First-principles data

compound & space group & system & functional & remark & result & experimental value \\
\hline
Pd$_3$AuSb$_8$(0001) & R$\bar{3}$, rhombohedral & 7.5 Å thick film & DFT (LDA) & - & E$_{vac}$ − E$_F$ 4.82 eV & - \\
Ni$_3$In(100) & I4/mmm, tetragonal & 3.8 Å thick film & DFT (r2SCAN) & doubtful & E$_{vac}$ − E$_F$ 4.53 eV & - \\
AgCNS & C2/c & - & hybrid DFT (HSE06) & - & volume 20.1 Å³ per atom & volume = 17.71 Å³/atom (diffraction) \\
MoV$_3$S$_8$ & P1, triclinic & - & r²SCAN+D3(BJ) & - & average DOS within approximately ±0.4 eV of the Fermi level 0.301 states/eV per atom; near-E$_F$ spin polarization -24.26 %; maximum atom-resolved spin moment 1.066 Bohr magnetons & - \\
Sc3Zr & P-6m2 & (11-20) surface, 9.8 Å film & DFT (r2SCAN) & - & average DOS within approximately ±0.2 eV of the Fermi level 1.629 states/eV per atom & - \\
AgInS2 & R3m & - & rVV10 & - & theoretical largest gap near E$_F$ 0.345 eV; theoretical gap between the highest occupied and lowest unoccupied levels 0.345 eV & AgInS2 (I-42d): band gap = 1.87 eV (300 K) \\
TiCo$_2$Al$_5$ & I4/mmm, tetragonal & nickel on the cobalt site (Ni$_{Co}$), sublattice concentration 1/8 & DFT (r2SCAN) & - & lattice parameter along the a axis 3.883 Å; unit-cell parameter c 14.35 Å; ⟨d$_{NN}$⟩ (dopant site, 12-fold coordination) 2.559 Å; per-atom volume change ΔV/V$_0$ 0.077 % & - \\
TaNi$_2$ & Fmmm, orthorhombic & - & DFT-PBEsol & - & density ρ 12.93 g cm⁻³; average nearest-neighbour interatomic distance 2.569 Å; average distance d$_{avg}$ from Ni to the 12 nearest atoms 2.669 Å & - \\
Au$_{12}$Ge & Im$\bar{3}$, cubic & - & PBEsol+D3 & - & average DOS within approximately ±0.4 eV of the Fermi level 0.340 states/eV per atom & - \\
HfPd$_5$In$_4$(110) & P4/mmm, tetragonal & 4.7 Å thick film & PET-OMat-S (machine-learned potential) & - & γ$_{surf}$ 0.85 J m-2 & - \\
Nb$_2$Te$_3$(010) & C2/m, monoclinic & 7.3 Å thick film & DFT-PBEsol & - & E$_{vac}$ − E$_F$ 4.60 eV & - \\
TiNb$_4$(110) & C2/m, monoclinic & 13.0 Å thick film & N12 & - & average DOS within approximately ±0.2 eV of the Fermi level 1.564 states/eV per atom & - \\
Rb2KOCl & Cmcm & neutral Li interstitial, 30-atom cell, from the pure elements & SOGGA & doubtful: it includes the strain energy of another functional's geometry & E$_f$ 0.19 eV & - \\
MnP-type RhSb(001) & - & 15.8 Å thick film & DFT-PBEsol & - & theoretical band gap 0.00 eV & - \\
Ti$_2$GaN(10$\bar{1}$0) & P6$_3$/mmc, hexagonal & 7.7 Å thick film & DFT (r2SCAN) & - & E$_{vac}$ − E$_F$ 4.05 eV & - \\
AgCu$_2$(110) & I4/mmm, tetragonal & 9.6 Å thick film & hybrid DFT (HSE06) & - & theoretical band gap 0.00 eV & - \\